Calculations on Bi₂O₂Se in I4/mmm, tetragonal (biaxial ε_∥ = +1.6%, (001) plane) with DFT (PBEsol) yield a lattice parameter a of 3.936 Å, a lattice constant c of 12.00 Å, a crystallographic density D_x of 9.445 g/cm³, a mean nearest-neighbour distance of 2.520 Å, a shortest Bi nearest-neighbour distance of 2.327 Å and a d_max from Bi to its first coordination shell of 2.327 Å. In experiments on unstrained Bi2O2Se (tetragonal layered, I4/mmm), a = 3.88, c = 12.16 Å.